PBEsol run on RuCu2Al2 [Cm] (remark: without LO-TO splitting) finished: highest phonon wavenumber at q = 0 (without LO–TO splitting) = 371 1/cm
HSE06 run on MnZn2CoSe4 [P-42m], +1.5% uniaxial strain along [001] finished: strain averaged over the two transverse directions = -0.327 %
rSCAN run on half-Heusler MgCuSb finished: volume per atom = 20 Å³/atom [measured: volume = 19.55 Å³/atom (diffraction)]
r2SCAN run on NbTaSi [I4/mmm] finished: cell length a = 3.754 Å, c = 14.20 Å, ρ = 10.02 g/cm³, average nearest-neighbor distance = 2.630 Å, average distance d_avg from Ta to the 8 nearest atoms = 2.685 Å
PBEsol run on GaBAs2 [R3m], -0.5% biaxial strain in the (10-10) plane finished: strain energy per atom = 0.731 meV per atom, average of the two in-plane principal stresses (tension taken as positive) = -1.116 GPa
r2SCAN run on YCuS2 [P2/m, no. 10] finished: lowest ω_opt(Γ) (< 0 if imaginary) = 84.54 1/cm, ε∞ (isotropic average) = 7.492, long-wavelength index of refraction (isotropic average) = 2.737
r2SCAN+D3(BJ) run on GaSeI [P2_1/m, no. 11] finished: electron effective mass = 0.39 m_e
PBEsol+DMFT run on TaRu2In [Fm-3m] finished: highest long-lived on-site d-electron moment in the paramagnetic (PM) phase = 0.000 μB, maximum equal-time d-shell moment = 1.461 μB, mass enhancement factor = 1.153
LDA run on Bi4P2Se3 [P-3m1, no. 164] (remark: doubtful: the gap is so narrow that the bands may be inverted) finished: electron effective mass = 0.11 m_e
TASK run on γ-Ni2SiO4, (110) plane strained biaxially by +1.6% finished: maximum local spin moment = 1.688 μB [measured: unstrained Ni2SiO4 (Pnma): ordered moment = 2.03 μB (for Ni, 2 K, neutron powder diffraction)]
r2SCAN run on CuNbO3 [C2/m, no. 12] finished: cell length a = 9.544 Å, b-axis length = 8.549 Å, c = 6.745 Å, ρ = 4.935 g/cm³, average nearest-neighbor distance = 1.838 Å, cell angle beta (conventional cell) = 90.48 ° [measured: a = 9.499, b = 8.439, c = 6.768 Å (powder X-ray diffraction, on the paper's own axes)]
HSE06+D3(BJ) run on WRe2S5Te [P3m1, no. 156] finished: volume per atom = 17 Å³/atom
r2SCAN run on thortveitite-type In2Ge2O7 [C2/m, no. 12], +1.5% (001) biaxial strain, out-of-plane dimension fixed finished: strain energy per atom = 5.885 meV per atom, average of the two in-plane principal stresses (tension taken as positive) = 4.701 GPa
r2SCAN+D3(BJ) run on Na2BaSrBi2 [P-4m2, no. 115] (remark: without LO-TO splitting) finished: highest phonon wavenumber at q = 0 (without LO–TO splitting) = 159 1/cm
PET-OMAD-S (machine-learned potential) run on Ga4PAsSb2 [Amm2, no. 38] finished: Hill-averaged shear modulus GH = 34.00 GPa, Young's modulus (Voigt–Reuss–Hill average) = 85.54 GPa, ν_VRH = 0.258, Vickers hardness predicted by an empirical model = 5.134 GPa, speed of sound (longitudinal, polycrystalline) = 4.447 km/s, polycrystalline shear wave velocity = 2.540 km/s
r2SCAN+D3(BJ) run on Sr2P [R-3m, no. 166] finished: cell length a = 4.435 Å, c = 22.10 Å, ρ = 2.729 g/cm³, average nearest-neighbor distance = 3.000 Å, average distance d_avg from Sr to the 3 nearest atoms = 3.000 Å
HISS run on V2CuAl [P4/mmm, no. 123] finished: theoretical band gap Eg = 0.0 eV
LDA run on Cu3SbS4 [P-43m, no. 215], in the Cu3AsS4 lattice finished: N(E) within ~0.2 eV of EF = 0.204 states/eV per atom
GAM run on CdHg2ZnTeS3 [Amm2], +6.75% shear strain between [010] and [001] finished: strain energy per atom = 10.26 meV per atom, shear stress = 1.690 GPa
rev-vdW-DF2 run on LiCNS [R3m, no. 160] finished: θD from the mean sound velocity = 233.4 K
SCAN run on GaB2NP2 [P3m1, no. 156] finished: direction-averaged hole mass mh (harmonic mean) = 0.371 m_e
PBEsol run on Ag10InSn [C2/m, no. 12] finished: bulk modulus = 108 GPa
MACE-MPA-0 (machine-learned potential) run on Ta2TiMoP4 [Pmm2, no. 25] finished: heat of formation = -0.9 eV/atom
r2SCAN run on MnGaGe [P4/nmm], -2.4% uniaxial strain along [100] finished: N(E) within ~0.2 eV of EF = 0.495 states/eV per atom, DOS spin polarization near EF = -15.15 %, maximum local spin moment = 3.205 μB, longitudinal stress in uniaxial tension (+) or compression (−) = -2.012 GPa [measured: unstrained MnGaGe (Cu2Sb type, P4/nmm): ordered moment = 1.66 μB (for Mn, M(I) site)]
rSCAN run on HfMoGa [I4mm] finished: N(E) within ~0.2 eV of EF = 0.941 states/eV per atom, average vF = 2.372 10⁵ m/s
HISS run on L12 Ni3Pd (remark: without LO-TO splitting) finished: highest phonon wavenumber at q = 0 (without LO–TO splitting) = 233 1/cm
r2SCAN run on Ruddlesden-Popper Ba2ZrO4 [I4/mmm, no. 139], (001) plane strained biaxially by -3% finished: total (electronic + ionic) dielectric constant = 27
r2SCAN0 run on HfZr3Ir4As4 [P-43m] finished: enthalpy of mixing ΔH_mix from the F-43m end members ZrIrAs and HfIrAs = -0.543 meV per atom
PBEsol run on TiZr3Ga2 [Fmm2, no. 42] finished: volume per atom = 19 Å³/atom
AK13 run on SrAl2S4 [I422, no. 97] finished: theoretical band gap Eg = 5.2 eV
r2SCAN run on Sr2MnO3 [Immm], +1% uniaxial strain along [010], other dimensions held finished: total magnetic moment per atom = 0.6 μB/atom
r2SCAN run on Ge4SnSSe4 [R3m, no. 160], uniaxial [1-100] strain of +0.75% finished: c = 53.81 Å, ρ = 5.198 g/cm³, average nearest-neighbor distance = 2.639 Å, shortest center-to-vertex distance in the Se coordination polyhedron = 2.629 Å, longest Se bond length in the first coordination shell = 3.173 Å, strain averaged over the two transverse directions = -0.362 %